DFT results

Formula  Symmetry  System  Theory  Computed band gap [eV]  experimental value
CsPN2  Fd-3m  -  HSE06 hybrid DFT  4.20  -
wolframite-type NbGaO4  -  -  r2SCAN meta-GGA  3.57  -
ordered Ba0.5Sr0.25Ca0.25S  P2/m, No. 10  -  HSE06 hybrid DFT  3.12  -
BiAgSr  P63/mmc, No. 194  -  mTASK  0.00  -
Zn2SiTe4  I-42m, No. 121  -  HSE06 hybrid DFT  2.05  -
VTi5C3N3  P3m1, No. 156  -  HSE06 hybrid DFT  0.00  -
ordered Cd0.25Zn0.75Se  P-4m2, No. 115  -  TM  1.25  Cd0.25Zn0.75Se (alloy, F-43m): band gap 2.46 eV (film, 15 K, photoluminescence)
GaNiTi4C2  P-6m2, No. 187  -  HSE12s  0.00  -
TiCsO6Cl  P312, No. 149  -  GW (G₀W₀@PBE)  3.18  -
SnSSe  I41md  +0.5% uniaxial strain along [110]  HSE06 hybrid DFT  1.42  SnSSe (alloy, P-3m1): band gap 1.59 eV (nanostructure, diffuse reflectance)
Zn6S5Se  P3m1, No. 156  -  DFT (PBEsol)  1.56  -
hexagonal HgO  -  +2.4% uniaxial strain along [0001], other dimensions held  rMS-RPBEl  1.76  unstrained HgO (Pnma): band gap 2.2 eV
Rh5Ag2  I4/mmm, No. 139  -  optB88-vdW  0.00  -
PtTiHfS6  P3m1, No. 156  -  BEEF-vdW  0.54  -
AuNaTe  F-43m, No. 216  -  DFT (PBEsol)  0.00  -
cubic SrCl2  -  -  DFT (PBEsol)  5.27  band gap 7.5 eV (Cl K and L2)
defect stannite In2ZnSe4  I-42m, No. 121  -  HSE06 hybrid DFT  1.80  In2ZnSe4 (I-42m): band gap 1.82 eV (film, 293 K, optical absorption)
ordered Mg0.5Zn0.5O  I41/amd, No. 141  -  SCAN  2.52  Mg0.5Zn0.5O (alloy): band gap 4.5 eV (film)
Ag8Ga  I4/mmm  -  DFT-LDA  0.00  -
ordered InP0.125As0.875  R3m, No. 160  -  DFT (PBEsol)  0.00  -
Li2O  P42/mnm, No. 136  +1.5% uniaxial strain along [100]  HSE12s  5.50  unstrained Li2O (Fm-3m): band gap 8.0 eV
LaSeBr  P4/nmm, No. 129  -  B3LYP  2.04  -
IrBaLiH6  F-43m, No. 216  -  HSE06 hybrid DFT  4.47  -
ordered Al2Se1.5S1.5  Cm, No. 8  +0.5% uniaxial strain along [001]  rVV10  1.54  -
TaVMoRu  F-43m  -  r2SCAN meta-GGA  0.00  -
Ni5Zr  Cmmm, No. 65  +1.6% uniaxial strain along [010]  HSE06 hybrid DFT  0.00  unstrained Ni5Zr (AuBe5 type, F-43m): band gap 0 eV (a metal, no gap)
K2Ca2BiAs  P4mm  +1.5% biaxial strain in the (001) plane  HSE06 hybrid DFT  1.62  -
AlGaSrSe4  P4/nbm, No. 125  -  PBEsol+D3(BJ)  1.62  -
CaSrP  P2/m, No. 10  -  HISS  0.00  -
SnSi7  Amm2  -  SCAN0  1.50  -
ordered Hg0.5Cd0.5Se  Cm, No. 8  on the lattice of HgCdS2  r2SCAN0  1.84  -
GaSc2P  Cmcm, No. 63  -1% biaxial strain in the (001) plane  HSE06 hybrid DFT  0.00  -